Computed values

Within DFT-r2SCAN, Ba$_{2}$Bi$_{3}$ (Immm) is found to have a volume of 39.4 Å³/atom. Experiment gives it a volume of 38.43 Å³/atom (293 K, diffraction).

Within HSE06+D3, ZrP2O6F2 (P-3m1) is found to have a volume of 13.7 Å³/atom.

Within DFT-r2SCAN, Sm2Si2O7 (P21/c) is found to have a volume of 12.0 Å³/atom. Experimentally, Sm2Si2O7 (P41) has a volume of 12.43 Å³/atom (diffraction).

Within DFT-HSE06, BaSrMgO$_{3}$ (C2/c) is found to have a volume of 16.5 Å³/atom.

Within DFT-HSE06, Bi2SiO5 (C2/c) is found to have a volume of 14.0 Å³/atom.

Ba$_{3}$O (Cmme) was studied in DFT-r2SCAN, where its volume equals 55.5 Å³/atom.

Within DFT-r2SCAN, Ba$_{4}$Ir$_{2}$O$_{9}$ (P$\bar{3}$m1) is found to have a volume of 15.9 Å³/atom.

CuZnGa$_{4}$ (I4/mcm) was studied in DFT-r2SCAN, where its volume equals 16.0 Å³/atom.

Within vdW-DF3-opt2, zinc perrhenate (P$\bar{3}$m1) is found to have a volume of 16.0 Å³/atom.

Ba$_{2}$SnBi$_{2}$ (Immm) was studied in r²SCAN+rVV10, where its volume equals 37.6 Å³/atom.

YHg (Pm$\bar{3}$m) was studied in DFT-r2SCAN, where its volume equals 25.4 Å³/atom. In the lab, it shows a volume of 24.96 Å³/atom (diffraction).

Within DFT-r2SCAN, LiYTe$_{2}$ (R$\bar{3}$m) is found to have a volume of 29.0 Å³/atom.